Computed values

| Compound | Space group | Case | Method | Remark | Mean atomic volume [Å3/atom] | measured |
|---|---|---|---|---|---|---|
| Mn8Co10NiPd | I4/mmm | - | MACE-MPA-0 (machine-learned potential) | - | 11.9 | - |
| Ti3Re8Al | P3m1 | - | r2SCAN | - | 16.0 | - |
| Ta4SnC2Se | P-6m2 | +1.5% uniaxial strain along [1-100] | PBEsol | - | 15.0 | - |
| Sn5S2Se2Te | R3m | at 1 GPa | SevenNet-0 (machine-learned potential) | - | 27.4 | - |
| TiTaCo4Ir2 | Pmm2 | - | LDA | doubtful | 12.1 | - |
| ordered Sn2Ge0.5Si0.5C | Pm | +4.5% uniaxial strain along [100] | SevenNet-l3i5 (machine-learned potential) | - | 24.5 | - |
| Rb3SbF6 | R3 | -2% biaxial strain in the (0001) plane | SevenNet-l3i5 (machine-learned potential) | - | 21.8 | - |
| Cr3AlN2 | P63/mmc | - | r2SCAN+rVV10 | - | 10.7 | - |
| FePdNi | C2/m | - | PBEsol | - | 12.2 | - |
| Ni2In3 | P-3m1 | - | SG4 | - | 17.4 | volume = 17.65 Å³/atom (diffraction) |
| Rb4K8SbAsBi2 | Imm2 | at 1 GPa | PBEsol | - | 40.9 | - |
| NiPdAuZn3 | I4/mmm | - | r2SCAN+rVV10 | - | 13.5 | - |
| Pd4In3 | R-3 | +0.75% uniaxial strain along [1-100] | HSE06 | - | 17.2 | - |
| indium arsenide (InAs) | P63/mmc | - | HSE06 | - | 23.1 | InAs (F-43m): volume = 27.79 Å³/atom (diffraction) |
| GaSiP | R3m | - | BLYP | - | 21.7 | - |
| iron distannide (FeSn2) | Fddd | - | HSEsol | - | 19.4 | FeSn2 (I4/mcm): volume = 18.97 Å³/atom (diffraction) |
| Nb2Mo5 | C2/m | - | MACE-MPA-0 (machine-learned potential) | - | 16.3 | - |
| Ga5Al2As5Sb2 | R3m | +3% uniaxial strain along [0001] | SG4 | - | 24.8 | - |
| LaNiAl | P-62m | - | r2SCAN | - | 20.0 | - |
| ordered Zr0.5Ti0.5Ge0.5Si1.5 | C2 | - | LDA | - | 15.2 | - |
| Co5CuTi6 | Cmmm | +1% biaxial strain in the (100) plane | PBEsol | - | 13.0 | - |
| NbW2Mo4 | C2/m | at 8 GPa | r2SCAN | - | 15.6 | - |
| potassium hydroxide (KOH) | R3m | - | PBEsol | - | 14.6 | KOH (P21/c): volume = 14.04 Å³/atom (diffraction) |
| Hf4ZrRh | P4/mmm | +0.5% uniaxial strain along [001] | r2SCAN | - | 20.7 | - |